NaCl-type stannous selenide
functional: revTPSS
V/N: 26.8 Å3/atom
observed: volume 27.27 Å³/atom (diffraction)

HfTi2VN4 (P4mm, #99), substitutional Se impurity at the N site (Se_N) (next to 1 Hf and 5 Ti), 1 out of 16
functional: r²SCAN
lattice parameter a: 3.102 Å
c-axis length: 8.821 Å
avg. dopant–NN distance (6 neighbors): 2.456 Å
relative change in volume per atom: 6.681 %

Ca2GeS4 (P21, #4), substitutional N impurity at the S site (NS) (site 3 of 4), 1 out of 16
functional: BEEF-vdW
M_tot per cell: 1 μB
largest atomic spin magnetic moment: 0.518 μB

BaSrPdAl(11-20) (R3m, #160), 6.6 Å thick layer
functional: PET-OMat-S (machine-learned potential)
γ_surf: 0.44 J/m^2

KNiIrCl6 (P312), neutral Cl interstitial, 27-atom cell
functional: r²SCAN
remark: doubtful: two programs disagree under PBEsol
M_tot per cell: 7 μB

ScSe5 (Cmcm, #63), two-dimensional structure, 1L
functional: r²SCAN+rVV10+SOC
remark: doubtful
vacuum work function: 5.73 eV

K2NaInSb2 (Cmce, #64), neutral vacancy on the Sb sublattice (VSb) (4-fold site), periodic cell with 24 atoms
functional: HSE
remark: doubtful: a hybrid seldom loses a moment, so this one has probably kept a false state from its start
theoretical largest eigenvalue gap in the neighborhood of the Fermi level: 0.368 eV
theoretical energy gap between occupied and unoccupied states: 0.000 eV
M_tot per cell: 0.000 μB
largest atomic spin magnetic moment: 0.000 μB

Ba2RuAlO6 (R-3m), neutral Al vacancy (site 2 of 2), 40-atom cell, from the pure elements
functional: HSE
remark: not the ground state; doubtful: it includes the strain energy of another functional's geometry
energy of formation: 10.67 eV

PdSnSe3 (C2/m, #12), neutral vacancy on the Pd sublattice (VPd), periodic cell with 30 atoms
functional: DD-r²SCANH
remark: doubtful
theoretical largest eigenvalue gap in the neighborhood of the Fermi level: 0.845 eV
theoretical energy gap between occupied and unoccupied states: 0.845 eV

YPd2ZnGa2(11-20) (P-3m1, #164), 8.5 Å thick layer
functional: HSE
remark: doubtful: it includes the strain energy of another functional's geometry
γ_surf: 1.28 J/m^2

Hf2CS (R3m, #160), substitutional N impurity at the S site (NS), N doping level: 6.25%
functional: OFR2
electronic DOS in a window of about ±0.4 eV centered on the Fermi energy: 0.112 states/eV per atom

Y2Pt4NiGa3 (C222), Si substituting for Ga (8-fold site), 1 in 9
functional: PET-MAD-S 1.6 (machine-learned potential)
ΔE_sub: -0.10 eV

FrCuAs (C2/m, #12)
functional: GGA-PBEsol
ΔEf: -0.20 eV/atom

V3Ru (Fm-3m, #225)
functional: r²SCAN
lattice parameter a: 5.945 Å
volumetric mass density: 8.025 g/cc
mean distance to the closest neighbouring atom: 2.574 Å
closest atom–atom distance: 2.574 Å

RuRh7Pt4 (P-3m1)
functional: GGA-PBEsol
electronic DOS in a window of about ±0.4 eV centered on the Fermi energy: 1.419 states/eV per atom

TlNO2 (P3121), (10-10) surface, 11.1 Å film
functional: r²SCAN+rVV10
EA: 3.37 eV

CaIrGa3(100) (I4mm, #107), 6.3 Å thick layer
functional: r²SCAN
remark: doubtful: the cell's symmetry or starting geometry may have kept it from a lower structure
vacuum work function: 3.95 eV

Ag5Al7 (Pm, #6), neutral vacancy on the Al sublattice (VAl) (site 1 of 5), Al-rich limit, 24-atom supercell
functional: MACE-MPA-0 (machine-learned potential)
energy of formation: 0.52 eV

InAl4P4As (R3m), neutral In vacancy, 40-atom cell
functional: HISS
theoretical largest eigenvalue gap in the neighborhood of the Fermi level: 0.959 eV
theoretical energy gap between occupied and unoccupied states: 0.000 eV

Sb6S4Se2Te3 (Cm, #8), two-dimensional structure, 1L
functional: GW (G0W0@r²SCAN)
theoretical minimum direct band gap: 1.396 eV

LaAuZnAs2 (P3m1, #156), neutral As-on-Zn antisite (AsZn), 45-atom supercell, elemental reference states
functional: GGA-PBEsol
energy of formation: 1.57 eV

MnW3B8 (Pm, #6)
functional: r²SCAN
ΔEf: -0.30 eV/atom

Zr5Sb3As (P63/mcm, #193), substitutional In impurity at the Sb site (InSb), 1 out of 12
functional: r²SCAN+SOC
electronic DOS in a window of about ±0.4 eV centered on the Fermi energy: 0.501 states/eV per atom

TiTaMoIr (F-43m), (110) surface, 8.9 Å film
functional: GGA-PBEsol
electronic DOS in a window of about ±0.2 eV centered on the Fermi energy: 0.716 states/eV per atom

HfTiNbTe6 (Cm, #8)
functional: HSE06+D3(BJ)
V/N: 26.1 Å3/atom

MnAu7In2Sb2 (I4/mmm, #139), neutral vacancy on the In sublattice (VIn), 24-atom supercell, elemental reference states
functional: r²SCAN
remark: not the ground state
energy of formation: 1.40 eV

GeTe (germanium(II) telluride), substitutional Se impurity at the Te site (SeTe) in a sheet, Se doping level: 6.25%
functional: DFT-LDA
theoretical largest eigenvalue gap in the neighborhood of the Fermi level: 1.903 eV
theoretical energy gap between occupied and unoccupied states: 1.903 eV

Cs2NaVF6 (R-3m, #166)
functional: r²SCAN+rVV10
largest atomic spin magnetic moment: 1.666 μB

Y2Fe3Si(10-10) (P63/mmc, #194), 13.2 Å thick layer
functional: r²SCAN
remark: doubtful: the result may have an error that comes from the set-up or the analysis
largest atomic spin magnetic moment: 2.860 μB

Sn6GeO8 (P63mc, #186), neutral vacancy on the O sublattice (VO) (site 4 of 4), periodic cell with 30 atoms
functional: GGA-PBEsol
theoretical largest eigenvalue gap in the neighborhood of the Fermi level: 1.540 eV
theoretical energy gap between occupied and unoccupied states: 1.540 eV

Cu3AsS2Se2 (Fmm2, #42)
functional: HSE
electronic DOS in a window of about ±0.4 eV centered on the Fermi energy: 0.066 states/eV per atom

ordered Zn0.5Cd1.5GePbAs4 (C2, #5)
functional: HSE
theoretical band-gap energy: 0.00 eV